Simulation summary

PBE0 predicts that a neutral tungsten antisite on the tellurium site (site 2 of 3) in ordered WSe₁.₂₅Te₀.₇₅ (Pm) (24-atom cell) (remark: doubtful) has a calculated maximum bandgap in the neighbourhood of the Fermi energy of 0.819 eV.

r2SCAN+D4 gives a neutral S vacancy (site 1 of 3) in Cd5ZnS3Se3 (P3m1) (48-atom cell) a calculated maximum bandgap in the neighbourhood of the Fermi energy of 1.413 eV and a calculated energy gap between occupied and unoccupied states of 1.413 eV.

PBEsol gives a neutral oxygen vacancy (site 2 of 3) in In₂O₃ (R3m) (35-atom cell) a calculated maximum bandgap in the neighbourhood of the Fermi energy of 0.830 eV and a calculated energy gap between occupied and unoccupied states of 0.830 eV. When undoped In2O3 (bixbyite) is measured, the band gap is 2.9 eV (direct, dipole-forbidden).

PBE predicts that Sn₃TiO₈ (Cmmm) has a calculated maximum bandgap in the neighbourhood of the Fermi energy of 1.362 eV and a calculated energy gap between occupied and unoccupied states of 1.362 eV.

PBEsol predicts that CdZn2S2Se (P3m1) has a calculated maximum bandgap in the neighbourhood of the Fermi energy of 0.639 eV and a calculated energy gap between occupied and unoccupied states of 0.639 eV.

HSE06@PBE gives a neutral silicon self-interstitial in SnMg₂SiN₄ (I4̄) (32-atom cell) a calculated maximum bandgap in the neighbourhood of the Fermi energy of 1.734 eV and a calculated energy gap between occupied and unoccupied states of 1.734 eV.

HSEsol gives Sr₂H₃I (P3̄m1) a calculated maximum bandgap in the neighbourhood of the Fermi energy of 2.787 eV and a calculated energy gap between occupied and unoccupied states of 2.787 eV.

HSE06 gives SnGe₂N₄ (Imma) a calculated maximum bandgap in the neighbourhood of the Fermi energy of 2.048 eV and a calculated energy gap between occupied and unoccupied states of 2.048 eV.

r²SCAN predicts that aluminum-site tin (4-fold site) in sillimanite (Al₂SiO₅) (Pnma) (1 in 8) has a calculated maximum bandgap in the neighbourhood of the Fermi energy of 2.272 eV and a calculated energy gap between occupied and unoccupied states of 0.813 eV. Experimentally, undoped Al2SiO5 (Pnma) has a band gap of 9.1 eV (single crystal, XPS valence edge plus core-level electron energy loss onset).

r2SCAN+rVV10 gives a neutral tellurium self-interstitial in GeBi₄Te₇ (P3̄m1) (36-atom cell) a calculated maximum bandgap in the neighbourhood of the Fermi energy of 0.617 eV and a calculated energy gap between occupied and unoccupied states of 0.617 eV. Measurements on undoped GeBi4Te7 (P-3m1) find a band gap of 0.21 eV (electrical resistivity).

TPSS gives LiCl (Immm) (under +1.6% of biaxial strain in the (110) plane) a calculated maximum bandgap in the neighbourhood of the Fermi energy of 6.503 eV and a calculated energy gap between occupied and unoccupied states of 6.503 eV. In experiments on unstrained LiCl (Fm-3m), the band gap is 9.4 eV.

HSE06 gives a nanosheet of InS a calculated maximum bandgap in the neighbourhood of the Fermi energy of 2.935 eV and a calculated energy gap between occupied and unoccupied states of 2.935 eV.

HSE06@PBE predicts that Na substituting for K (8-fold site) in K3TaO8 (I-42m) (1 in 6) has a calculated maximum bandgap in the neighbourhood of the Fermi energy of 5.488 eV and a calculated energy gap between occupied and unoccupied states of 5.488 eV.

PBE predicts that Ga substituting for Zn (site 1 of 2) in ZnCdSe2 (P3m1) (1 in 8) has a calculated maximum bandgap in the neighbourhood of the Fermi energy of 0.343 eV and a calculated energy gap between occupied and unoccupied states of 0.000 eV. Measurements on undoped ZnCdSe2 (alloy, F-43m) find a band gap of 2.1 eV (experimental value quoted from Adachi's 2009 compilation).

revTPSS gives a nanosheet of WS₂ a calculated maximum bandgap in the neighbourhood of the Fermi energy of 1.828 eV and a calculated energy gap between occupied and unoccupied states of 1.828 eV.

PBE0@PBE gives a neutral S interstitial in CdZnP2S6 (C2) (30-atom cell) a calculated maximum bandgap in the neighbourhood of the Fermi energy of 3.315 eV and a calculated energy gap between occupied and unoccupied states of 3.315 eV.

HSE06@PBE predicts that ordered In₀.₅Al₀.₅Sb (P3m1) has a calculated maximum bandgap in the neighbourhood of the Fermi energy of 1.020 eV and a calculated energy gap between occupied and unoccupied states of 1.020 eV.

HSE06 gives germanium-site tin in ordered Ge₀.₂₅Si₀.₇₅ (P3̄m1) (1 in 8) a calculated maximum bandgap in the neighbourhood of the Fermi energy of 0.849 eV and a calculated energy gap between occupied and unoccupied states of 0.849 eV.

PBEsol predicts that tin-site antimony in ordered Sn₁.₅Ge₁.₅N₄ (P6̄) (1 in 6) has a calculated maximum bandgap in the neighbourhood of the Fermi energy of 0.593 eV and a calculated energy gap between occupied and unoccupied states of 0.000 eV.

PBE+D3 gives ordered Mg₀.₅Cd₀.₅F₂ (Cmmm) (under +1.5% of biaxial strain in the (010) plane ({110} on the underlying tetragonal axes)) a calculated maximum bandgap in the neighbourhood of the Fermi energy of 4.070 eV and a calculated energy gap between occupied and unoccupied states of 4.070 eV.

PBE gives a neutral Al-on-In antisite (site 2 of 2) in In2AlGaS6 (R3) (30-atom cell) a calculated maximum bandgap in the neighbourhood of the Fermi energy of 0.998 eV and a calculated energy gap between occupied and unoccupied states of 0.998 eV.

HSE06 gives ordered Sn₀.₇₅Ge₀.₂₅O₂ (P2) a calculated maximum bandgap in the neighbourhood of the Fermi energy of 3.027 eV and a calculated energy gap between occupied and unoccupied states of 3.027 eV.

HSE06 gives zinc-site copper in ZnN₂H₄Se (P2₁) (1 in 4) a calculated maximum bandgap in the neighbourhood of the Fermi energy of 2.884 eV and a calculated energy gap between occupied and unoccupied states of 0.000 eV.

PBE+D4 predicts that a neutral sulfur antisite on the aluminum site in AlGaS₃ (P1̄) (30-atom cell) has a calculated maximum bandgap in the neighbourhood of the Fermi energy of 0.599 eV and a calculated energy gap between occupied and unoccupied states of 0.206 eV.

HSE06 gives Sc₃LiNa₂S₆ (P2/m) a calculated maximum bandgap in the neighbourhood of the Fermi energy of 0.968 eV and a calculated energy gap between occupied and unoccupied states of 0.968 eV.

PBE predicts that cotunnite-type CaH₂ has a calculated maximum bandgap in the neighbourhood of the Fermi energy of 3.027 eV and a calculated energy gap between occupied and unoccupied states of 3.027 eV.

PBE0@PBE gives boron-site germanium in MgNaBO₃ (C2/c) (16.7% Ge) (remark: doubtful) a calculated maximum bandgap in the neighbourhood of the Fermi energy of 2.703 eV.

AM05 predicts that a neutral oxygen vacancy (4-fold site) in ordered Hg₀.₅Zn₀.₅O (P3m1) (36-atom cell) has a calculated maximum bandgap in the neighbourhood of the Fermi energy of 0.445 eV and a calculated energy gap between occupied and unoccupied states of 0.445 eV.

PBEsol predicts that Al6P5N (P31m) has a calculated maximum bandgap in the neighbourhood of the Fermi energy of 1.427 eV and a calculated energy gap between occupied and unoccupied states of 1.427 eV.

PBE0 gives arsenic-site tin (site 1 of 2) in ordered AlP₀.₆As₀.₄ (R3m) (1 in 8) a calculated maximum bandgap in the neighbourhood of the Fermi energy of 0.638 eV and a calculated energy gap between occupied and unoccupied states of 0.000 eV.

r2SCAN+rVV10 predicts that a neutral H interstitial in double perovskite Ba2MgWO6 (Fm-3m) (30-atom cell) (remark: doubtful: the moment doesn't fit the electron count, so bands are partly filled on this k-mesh) has a calculated maximum bandgap in the neighbourhood of the Fermi energy of 2.697 eV and a calculated energy gap between occupied and unoccupied states of 0.000 eV.

LDA predicts that AlYIn₂N₄ (P3m1) (under +1.5% of biaxial strain in the (0001) plane (on the ordered crystal's own axes)) has a calculated maximum bandgap in the neighbourhood of the Fermi energy of 0.699 eV and a calculated energy gap between occupied and unoccupied states of 0.699 eV.